First-principles data

* tetragonal Au2ZnGeTe4 (space group I-4, No. 82): PET-OMat-S (machine-learned potential) formation energy -0.16 eV per atom
* tetragonal RbCoSe2 (space group I-4m2, No. 119): DFT-HSE06 mean atomic volume 25.6 A^3/atom
* Ag2HgSnSe2Te2 (space group Fmm2): DFT-PBEsol Debye temperature derived from elastic moduli 152.8 K
* hexagonal MgGe5 (space group P-62m, No. 189): TM mean atomic volume 17.8 A^3/atom
* MgAu5As (space group P4/mmm): DFT-PBEsol lowest Γ-point phonon frequency excluding acoustic modes (imaginary reported as negative) 51.56 cm^-1
* tetragonal TiVC (space group I-42d, No. 122): DFT-PBEsol electronic density of states near the Fermi level (within about 0.4 eV) 0.555 states/eV per atom
* PbSi3Ge4 (space group R3m): DFT-r2SCAN (remark: metallic, and in good metals electrons carry most of the heat; the lattice part leaves out scattering by electrons, so may be too high) lowest Γ-point phonon frequency excluding acoustic modes (imaginary reported as negative) 35.96 cm^-1, lattice thermal conductivity at 300 K, averaged over x, y and z 11.79 W m-1 K-1, κ_L perpendicular to c at 300 K 15.97 W m-1 K-1, isotopically pure lattice thermal conductivity κ_pure at 300 K, averaged over x, y and z 14.26 W m-1 K-1
* hexagonal ordered Si0.5Sn0.5 (space group P6_3mc, No. 186): rMGGAC (remark: doubtful: the run may have ended in a false, metastable or unconverged electronic or spin state) calculated E_g^dir 1.299 eV
* monoclinic ordered Si2.5Ge1.5C (space group Cm, No. 8): PET-OMat-S (machine-learned potential) bulk modulus 105 GPa
* tetragonal Ga4NAs2Sb (space group I-42m, No. 121): DFT-PBEsol (remark: doubtful: the gap is so narrow that the bands may be inverted) m_e* 0.03 m0
* β-manganese monoboride: DFT-HSE06 magnetization M 1.56 μB/atom [measured: saturation moment per atom = 0.9182 μB (powder, magnetometry)]
* cubic ordered Mg0.75Hg0.25S (space group P-43m, No. 215), under an applied pressure of 4 GPa: DFT-HSE06 calculated energy gap 3.20 eV
* tetragonal MoPt3Al2 (space group P4/mmm, No. 123), at the lattice parameters of MoRu3Al2: SevenNet-l3i5 (machine-learned potential) (remark: without LO-TO splitting) ω_max(Γ) 372 cm^-1
* tetragonal Sr2Ir2AlSi (space group P4mm, No. 99), ε_biax = -1.5% in the (001) plane: DFT-r2SCAN mean atomic volume 23.7 A^3/atom
* orthorhombic PbGe (space group Pmm2, No. 25), at the lattice parameters of SnGe: r2SCAN+SOC electronic density of states near the Fermi level (within about 0.2 eV) 0.143 states/eV per atom
* trigonal ZrPtS3Te (space group P3m1, No. 156), ε_biax = -1% in the (0001) plane: r2SCAN+D3(BJ) (remark: without LO-TO splitting) ω_max(Γ) 338 cm^-1
* tetragonal LuRhAu2 (space group P4/mmm, No. 123): PBEsol+SOC electronic density of states near the Fermi level (within about 0.2 eV) 0.147 states/eV per atom
* ZrTiGe2O8 (space group Immm): HLE16 calculated energy gap 1.58 eV
* tetragonal ZrMoN (space group P4/nmm, No. 129): DFT-r2SCAN mean atomic volume 13.5 A^3/atom
* hexagonal ordered GaSe0.75S0.25 (space group P6_3mc, No. 186), +2.4% biaxial strain in (0001), no Poisson relaxation: DD-r2SCANH calculated energy gap 1.85 eV
* orthorhombic YAuAl2 (space group Cmcm, No. 63): DFT-r2SCAN mean atomic volume 19.3 A^3/atom
* tetragonal Li2PbGeS4 (space group I-42m, No. 121), uniaxial strain ∥ [001]: +2.4%: PET-OMAD-S (machine-learned potential) mean atomic volume 20.5 A^3/atom
* trigonal VCr2S6 (space group P-31m, No. 162): r2SCAN+rVV10 magnetization M 0.58 μB/atom
* tetragonal CaZnGeH (space group P4/nmm, No. 129): DFT-HSE06 electronic density of states near the Fermi level (within about 0.2 eV) 0.253 states/eV per atom